Benchmark for U2RhIn8 (P4/mmm)

Debye temperature
- calculated, DFT (r2SCAN): 252 K
- expt.: 150 K (tetragonal Ho2CoGa8-type, single crystal, calorimetric, specific heat)

Band gap
- calculated, DFT (r2SCAN): 0.00 eV
- expt.: 0 eV (a metal, no gap)